Simulation summary

PBEsol run on hcp Co (No. 194) finished: isotropic aggregate V_P = 6.538 km/s, shear sound speed (polycrystalline) = 3.573 km/s, Θ_D (elastic) = 544.7 K [measured: longitudinal speed of sound = 5.827 km/s (298 K), transverse speed of sound = 3000 m/s, Debye temperature = 445 K (hcp)]
PET-OMat-S (machine-learned potential) run on Al3PAs2 (Cm) finished: isotropic aggregate V_P = 6.290 km/s, shear sound speed (polycrystalline) = 3.595 km/s, Θ_D (elastic) = 420.6 K
PET-OMAD-S (machine-learned potential) run on LuIn3 (Pm-3m) finished: isotropic aggregate V_P = 3.095 km/s, shear sound speed (polycrystalline) = 1.462 km/s, Θ_D (elastic) = 171.7 K [measured: Debye temperature = 151 K (single crystal, Grüneisen-Bloch fit to resistivity)]
PET-MAD-S 1.6 (machine-learned potential) run on NaPb3 (No. 221) finished: isotropic aggregate V_P = 2.321 km/s, shear sound speed (polycrystalline) = 1.136 km/s, Θ_D (elastic) = 123.2 K
PET-OMat-S (machine-learned potential) run on beta-HgS (F-43m) finished: isotropic aggregate V_P = 3.128 km/s, shear sound speed (polycrystalline) = 1.554 km/s, Θ_D (elastic) = 173.2 K [measured: HgS (cinnabar, P3121): longitudinal speed of sound = 2.4 km/s, transverse speed of sound = 1.27 km/s; HgS (phase not stated): Debye temperature = 152 K (calorimetric, extrapolated to 0 K)]
CHGNet 0.3.0 (machine-learned potential) run on Cs2NiF6 (Fm-3m) finished: isotropic aggregate V_P = 2.282 km/s, shear sound speed (polycrystalline) = 0.922 km/s, Θ_D (elastic) = 113.5 K
PBE run on marshite (CuI) (remark: doubtful) finished: isotropic aggregate V_P = 3.224 km/s [measured: longitudinal speed of sound = 2.797 km/s (zincblende, single crystal, 300 K, Hill average of single-crystal constants, ultrasonic pulse)]
RPBE run on HfN (No. 194) finished: isotropic aggregate V_P = 5.592 km/s, shear sound speed (polycrystalline) = 3.123 km/s, Θ_D (elastic) = 446.7 K [measured: HfN (NaCl type, Fm-3m): Debye temperature = 291 K (298 K, diffraction, X-ray Debye-Waller factors)]
r2SCAN run on Ti (No. 191) finished: isotropic aggregate V_P = 6.747 km/s, shear sound speed (polycrystalline) = 3.887 km/s, Θ_D (elastic) = 499.6 K [measured: Ti (P63/mmc): transverse speed of sound = 3.12 km/s (commercially pure); Ti (hcp, P63/mmc): longitudinal speed of sound = 6260 m/s; Ti (phase not stated): Debye temperature = 420 K (mostly from low-temperature calorimetry)]
PET-MAD-S 1.6 (machine-learned potential) run on Mg4TiN4 (No. 215) finished: isotropic aggregate V_P = 8.934 km/s, shear sound speed (polycrystalline) = 5.247 km/s, Θ_D (elastic) = 749.2 K
SevenNet-0 (machine-learned potential) run on Nb3VC4 (Pm-3m) finished: isotropic aggregate V_P = 8.231 km/s, shear sound speed (polycrystalline) = 4.146 km/s, Θ_D (elastic) = 623.1 K
PET-OMAD-S (machine-learned potential) run on LiPtIn2 (No. 225) finished: isotropic aggregate V_P = 3.553 km/s, shear sound speed (polycrystalline) = 1.630 km/s, Θ_D (elastic) = 211.6 K
LDA run on LiPd7 (No. 225) finished: isotropic aggregate V_P = 5.000 km/s, shear sound speed (polycrystalline) = 2.364 km/s, Θ_D (elastic) = 330.1 K
SevenNet-0 (machine-learned potential) run on TiFeSb (No. 216) finished: isotropic aggregate V_P = 5.199 km/s, shear sound speed (polycrystalline) = 2.596 km/s, Θ_D (elastic) = 335.9 K
PET-MAD-S 1.6 (machine-learned potential) run on BaTiO3 (No. 221), keeping the BaTaO3 lattice finished: isotropic aggregate V_P = 6.693 km/s, shear sound speed (polycrystalline) = 4.058 km/s, Θ_D (elastic) = 558.7 K [measured: unstrained BaTiO3 (P4mm): longitudinal speed of sound = 5.65 km/s (293 K, sample density 5.5 g/cm3), transverse speed of sound = 3160 m/s, or 3.16 km/s (298 K, poled ceramic, constant D (piezoelectrically stiffened))]
SevenNet-l3i5 (machine-learned potential) run on CuO (Fm-3m) finished: isotropic aggregate V_P = 5.628 km/s, shear sound speed (polycrystalline) = 2.279 km/s, Θ_D (elastic) = 362.6 K [measured: CuO (C2/c): Debye temperature = 390 K (calorimetric, low-temperature heat capacity)]
MACE-MPA-0 (machine-learned potential) run on Cs2MoCdF6 (No. 225) finished: isotropic aggregate V_P = 2.197 km/s, shear sound speed (polycrystalline) = 0.922 km/s, Θ_D (elastic) = 112.8 K
EAM (force field) run on W finished: isotropic aggregate V_P = 5.194 km/s, shear sound speed (polycrystalline) = 2.869 km/s, Θ_D (elastic) = 378.9 K [measured: longitudinal speed of sound = 5220 m/s (298 K, annealed), transverse speed of sound = 2.86 km/s (298 K), Debye temperature = 388 K (bcc, 0 K, calorimetric)]
LDA run on rock-salt ScN (Fm-3m) finished: isotropic aggregate V_P = 9.976 km/s, shear sound speed (polycrystalline) = 6.172 km/s, Θ_D (elastic) = 914.7 K [measured: Debye temperature = 721 K]
rigid-ion Morse (force field) run on cubic NiO (remark: not the ground state) finished: isotropic aggregate V_P = 7.184 km/s, shear sound speed (polycrystalline) = 4.147 km/s, Θ_D (elastic) = 654.4 K [measured: longitudinal speed of sound = 6.58 km/s (298 K), transverse speed of sound = 3.65 km/s (298 K), Debye temperature = 595 K (NaCl structure, calorimetric)]
r2SCAN run on zincblende SiGe (No. 216) finished: isotropic aggregate V_P = 6.592 km/s, shear sound speed (polycrystalline) = 4.047 km/s, Θ_D (elastic) = 479.8 K
PET-MAD-S 1.6 (machine-learned potential) run on InBSH4 (No. 216) finished: isotropic aggregate V_P = 3.923 km/s, shear sound speed (polycrystalline) = 0.697 km/s, Θ_D (elastic) = 110.5 K
PET-OMat-S (machine-learned potential) run on B2 ZrRu (No. 221) finished: isotropic aggregate V_P = 5.620 km/s, shear sound speed (polycrystalline) = 2.977 km/s, Θ_D (elastic) = 381.6 K
PET-OMAD-S (machine-learned potential) run on RbSnI3 (Pm-3m) finished: isotropic aggregate V_P = 2.330 km/s, shear sound speed (polycrystalline) = 1.227 km/s, Θ_D (elastic) = 114.3 K